{"compound": "HfWN", "space_group": "P31m", "method": "LDA", "lowest optical phonon at the zone centre (negative if imaginary) [cm⁻¹]": 108.7}
{"compound": "SiO2", "space_group": "P6222", "system": "under 9 GPa", "method": "rigid-ion Morse (force field)", "volume [Å³ per atom]": 13.0, "experiment": "SiO2 (P6222) at ambient pressure: volume 13.23 Å³/atom (diffraction)"}
{"compound": "Cd3Zn5", "space_group": "Pmm2", "method": "PBE+D3(BJ)", "density of states within about 0.2 eV of the Fermi level [states/eV per atom]": 0.262}
{"compound": "Ti2Ta2NbCo5", "space_group": "P4/mmm", "system": "-1.5% (110) biaxial strain", "method": "vdW-DF", "volume [Å³ per atom]": 14.1}
{"compound": "Ba2AlTaO6", "space_group": "P4/mmm", "system": "-2% biaxial strain in the (001) plane", "method": "r²SCAN", "remark": "doubtful", "hole mass (harmonic mean over directions) [m_e]": 1.361}
{"compound": "cubic SrRuO3", "space_group": "Pm-3m", "method": "GGA-PBEsol", "remark": "not the ground state", "net moment [μB per atom]": 0.37, "experiment": "SrRuO3 (orthorhombic): saturation moment per atom 0.28 μB (low temperature)"}
{"compound": "W4S3Se5", "space_group": "P3m1", "system": "+1% (0001) biaxial strain", "method": "PBE+D3(BJ)", "volume [Å³ per atom]": 19.2}
{"compound": "ZrMoN2", "space_group": "P-6m2", "system": "+2% (10-10) biaxial strain, out-of-plane dimension fixed", "method": "r2SCAN+rVV10", "remark": "doubtful", "mean Fermi velocity [10⁵ m/s]": 2.408}
{"compound": "cubic PbTiO3", "space_group": "Pm-3m", "method": "HSE", "calculated band gap [eV]": 2.78}
{"compound": "CdHgSTe", "space_group": "P3m1", "system": "+1% (0001) biaxial strain", "method": "PET-OMat-S (machine-learned potential)", "energy relative to the unstrained cell [meV/atom]": 1.213, "mean in-plane stress, positive in tension [GPa]": 0.617}
{"compound": "PtPdTe2S2", "space_group": "P2/m", "method": "AM05", "remark": "doubtful: it includes the strain energy of another functional's geometry", "energy of formation [eV per atom]": -0.30}
{"compound": "Pb7S4Se3", "space_group": "R-3m", "system": "29% unlike-species pairs, R-3m ordering", "method": "PET-OMat-S (machine-learned potential)", "energy of formation [eV per atom]": -0.56}
{"compound": "ilmenite CdTiO3", "space_group": "R-3", "method": "HSE", "calculated band gap [eV]": 4.67, "experiment": "CdTiO3 (R-3): band gap 4.03 eV (film, 174.85 nm, UV-Vis transmission)"}
{"compound": "WMoS2Se2", "system": "two-dimensional crystal", "method": "PBEsol+SOC", "electron affinity [eV]": 4.04}
{"compound": "In2GaB2P5", "space_group": "R3m", "method": "PET-OMat-S (machine-learned potential)", "shear modulus (Hill average) [GPa]": 39.95, "Young's modulus (Hill average) [GPa]": 102.7, "elastic constant C11 [GPa]": 116.9, "elastic constant C12 [GPa]": 42.93, "elastic constant C13 [GPa]": 55.57, "elastic constant C33 [GPa]": 200.6}
{"compound": "AgInGe2O6", "space_group": "R-3", "method": "GGA-PBEsol", "volume [Å³ per atom]": 13.7}
{"compound": "Ba2Sb", "space_group": "I4/mmm", "system": "+5.4% shear strain between [110] and [001]", "method": "GGA-PBEsol", "density of states within about 0.2 eV of the Fermi level [states/eV per atom]": 0.599}
{"compound": "SnPbHf2O6", "space_group": "Amm2", "method": "GGA-PBEsol", "density [g/cm³]": 9.391, "mean distance to the nearest neighbour [Å]": 2.128, "lattice constant a [Å]": 4.088, "lattice constant b [Å]": 8.165, "lattice constant c [Å]": 8.253, "mean distance from the Sn site to its 8 nearest neighbours [Å]": 2.739}
{"compound": "NbCo3", "space_group": "Pm-3m", "system": "on the lattice of NbIr3", "method": "PET-OMat-S (machine-learned potential)", "remark": "without LO-TO splitting", "top optical phonon [cm⁻¹]": 132}
{"compound": "Sr2MgWO6", "space_group": "I4/m", "system": "-3.6% biaxial strain in the (001) plane", "method": "GGA-PBEsol", "calculated smallest direct gap [eV]": 3.216, "experiment": "unstrained Sr2MgWO6 (I4/m): optical gap 3.6 eV (onset of absorption, approximate)"}
{"compound": "In2AlPAs2", "space_group": "Cm", "system": "at 8 GPa", "method": "MACE-MPA-0+D3(BJ) (machine-learned potential)", "volume [Å³ per atom]": 23.3}
{"compound": "Zn2Cd4SeTe5", "space_group": "Pmm2", "system": "+2.4% (010) biaxial strain", "method": "r²SCAN", "lattice constant a [Å]": 4.579, "lattice constant b [Å]": 4.390, "lattice constant c [Å]": 19.56, "density [g/cm³]": 5.479, "mean distance to the nearest neighbour [Å]": 2.732, "shortest distance from Cd to its first shell of neighbours [Å]": 2.699}
{"compound": "Li2AgAl", "space_group": "Fm-3m", "method": "RPBE", "energy of formation [eV per atom]": -0.15}
{"compound": "Ba2SrZr3O9", "space_group": "Cmmm", "method": "MACE-MPA-0 (machine-learned potential)", "remark": "without LO-TO splitting", "top optical phonon [cm⁻¹]": 763}